ErRhIn5 (P4/mmm): theory against experiment

Lattice constant a: measured: 4.585 Å (single crystal, single-crystal X-ray diffraction) | calculated: DFT-PBEsol 4.58 Å
Lattice constant c: measured: 7.377 Å (single crystal, single-crystal X-ray diffraction) | calculated: DFT-PBEsol 7.406 Å